| crystal | symmetry | system | functional | remark | result | experimental value |
|---|---|---|---|---|---|---|
| Sn₂Ge₃Se₂Te₃ | Imm2 | +3% uniaxial strain along [001], other dimensions held | HSE06 hybrid DFT | - | calculated band gap 0.3 eV | - |
| Fe5Si | P-3m1 | - | PBEsol+DMFT | - | largest long-lived d-shell local moment in the paramagnetic state 2.308 Bohr magnetons; largest instantaneous d-electron local moment 2.598 Bohr magnetons | - |
| NaBaVF₆ | P312 | -1% biaxial strain in the (0001) plane | HSE06 hybrid DFT | - | volume 16 Å3/atom | - |
| NaSn₂As₂ | R-3m | - | DFT (PBEsol) | - | mean density of states in a window of roughly ±0.2 eV centred on EF 0.332 states/eV per atom | - |
| PtSi2O4 | P21/c | -1% uniaxial strain along [100] | MS0 | - | calculated Eg^dir 1.416 eV | - |
| β-PbO | Pbcm | +1% uniaxial strain along [010] | r²SCAN+rVV10 | - | lattice parameter a 5.914 Å; b 5.557 Å; unit-cell parameter c 4.709 Å; calculated density 9.581 g/cm^3; average distance from each atom to its closest neighbor 2.234 Å; distance from oxygen to the closest atom in its first coordination shell 2.234 Å | PbO (Pbcm): a = 5.876 Å (diffraction, on the paper's own axes); unstrained PbO (massicot (orthorhombic), Pbcm): density 9.64 g/cm³ |
| N₂Se₃O | Cc | - | rev-vdW-DF2 | doubtful | hole effective mass (harmonic mean over directions) 2.275 m_e | - |
| C₅FeO₅ | C2/c | at 1.5 GPa | rVV10 | - | lowest zone-center optical phonon frequency (negative if imaginary) 44.12 cm-1 | - |
| Ti₆C | P-31m | on the lattice of Hf6C | HSE12s | - | calculated band gap 0.0 eV | - |
| CdHfN₂ | P3m1 | - | DFT (PBEsol) | - | volume 13 Å3/atom | - |
| Fr₈ZrTiTe₈ | Amm2 | - | PET-MAD-S 1.6 (machine-learned potential) | without LO-TO splitting | maximum zone-center phonon frequency (no LO-TO splitting) 275 cm-1 | - |
| RuIr | P-3m1 | -3% biaxial strain in the (0001) plane, other dimensions held | rev-vdW-DF2 | - | calculated band gap 0.0 eV | - |
| SrY₄Ag₅ | P4/mmm | - | DFT (PBEsol) | - | calculated density 6.822 g/cm^3; average distance from each atom to its closest neighbor 3.102 Å; lattice parameter a 3.604 Å; unit-cell parameter c 18.42 Å; mean bond length between the Y site and its 14 nearest neighbours 3.319 Å | - |
| InAt | Fm-3m | - | r2SCAN meta-GGA | - | calculated Eg^dir 0.997 eV | - |
| U₂SbN₂ | P-3m1 | - | r2SCAN meta-GGA | - | volume 19 Å3/atom | U2SbN2 (I4/mmm): volume 18.67 Å³/atom (diffraction) |
| In₂Al₂NAs₃ | P3m1 | - | vdW-DF-C09 | - | mean density of states in a window of roughly ±0.2 eV centred on EF 0.100 states/eV per atom | - |
| Sc₂ZnSb₄ | P-4m2 | +0.8% biaxial strain in the (001) plane | r2SCAN meta-GGA | doubtful | ΔE vs. the undeformed cell 1.264 meV per atom | - |
| CuF3 | C2/m | +4.5% shear strain between [010] and [001] | r²SCAN+D3(BJ) | - | calculated band gap 1.5 eV | - |
| VFe4AlSi2 | R3m | R3m order with 25% unlike pairs | vdW-DF2 | doubtful: it includes the strain energy of another functional's geometry | formation energy -0.2 eV/atom | - |
| Ag5Au2 | I4/mmm | - | HSE06 hybrid DFT | - | volume 18 Å3/atom | - |
| C₃₄H₂₈N₄ | C2/m | at 1.5 GPa | r²SCANh | - | calculated band gap 1.5 eV | - |
| HfZrMo₄O₁₆ | C2/m | +3% uniaxial strain along [100], other dimensions held | r2SCAN meta-GGA | doubtful | conduction-band effective mass 0.95 m_e | - |
| Cu₄In₄Se₇S | Imm2 | - | HSE06 hybrid DFT | - | calculated Eg^dir 0.781 eV | - |
| BaCdH₄F₈ | F222 | - | SevenNet-0+D3(BJ) (machine-learned potential) | - | lowest zone-center optical phonon frequency (negative if imaginary) 24.45 cm-1 | - |